Computed values

| Compound | Space group | System | experiment | Theory | Cell volume per atom [Å3/atom] |
|---|---|---|---|---|---|
| Cl2HHo | P6_3/mmc | - | - | r2SCAN+rVV10 | 19.1 |
| CaIrSn2 | Cmcm | - | - | DFT-r2SCAN | 22.2 |
| Ag2CdGeTe4 | I-4 | - | - | r2SCAN+rVV10 | 31.7 |
| ScRhGe | Pnma | - | - | r2SCAN+rVV10 | 16.5 |
| uranium tetraboride | P4/mbm | - | volume = 9.96 Å³/atom (diffraction) | DFT-r2SCAN | 10.1 |
| CdOsSc2 | Fm-3m | - | - | DFT-r2SCAN | 18.5 |
| K2BaTa2O7 | I4/mmm | - | - | DFT-r2SCAN | 14.7 |
| CoSi3Th | I4mm | - | - | DFT-r2SCAN | 16.3 |
| AgAl7Ba2 | P-4m2 | - | - | DFT-r2SCAN | 23.6 |
| Ti32Ge8Si24B | Cm | no spin | - | DFT-r2SCAN | 14.9 |
| Mg3ZnS4 | P-43m | - | - | r2SCANh | 21.9 |
| Ge4La2Zr3 | P2_1/c | - | - | DFT-r2SCAN | 22.6 |
| Al2BiSe4 | P4/nnc | - | - | r2SCAN+rVV10 | 27.0 |
| AgAl3As2Te2 | P-4m2 | - | - | DFT-r2SCAN | 26.6 |
| O64Sc32SnSr15 | Fmm2 | - | - | DFT-r2SCAN | 12.6 |
| Sr2PdO3 | Immm | - | volume = 15.10 Å³/atom (diffraction) | DFT-HSE06 | 15.0 |
| Li3AlH6 | R-3 | - | volume = 8.94 Å³/atom (diffraction) | DFT-HSE06 | 8.6 |
| Al3N5Sr3 | P-1 | - | - | DFT-r2SCAN | 14.6 |
| Ag2Se4SnSr | I222 | - | - | HSE06+D3 | 25.4 |
| HLa6Ni6Zn6 | P-6 | without spin polarization | - | DFT-r2SCAN | 18.9 |
| BeS4Zn3 | I-42m | - | - | r2SCAN+rVV10 | 18.0 |
| Ga2Se5 | C2/m | - | - | rev-vdW-DF2 | 24.9 |
| LaIr2Ge2 | P4/nmm | - | - | DFT-r2SCAN | 18.7 |
| NbSe4Tl3 | I-43m | - | - | r2SCAN+rVV10 | 30.4 |